[r²SCAN+rVV10] PbBi₆O₁₂ (R-3): cell volume per atom = 15 Å3/atom
[r²SCAN] PrPtSb (P63mc): cell volume per atom = 25 Å3/atom
[r²SCAN] MnCo₃ (Fm-3m): cell volume per atom = 12 Å3/atom
[r²SCAN] MgCdZn₂S₄ (I-42m): cell volume per atom = 22 Å3/atom
[r²SCAN] SrAg₂ (Imma): cell volume per atom = 26 Å3/atom; vs observed: volume = 25.57 Å³/atom (diffraction)
[r²SCAN] antiperovskite La₃AlN: cell volume per atom = 27 Å3/atom
[r²SCAN] Ti₂SnO₆ (P-31m): cell volume per atom = 11 Å3/atom
[HSE] Cu2BeGeTe4 (I-4): cell volume per atom = 26 Å3/atom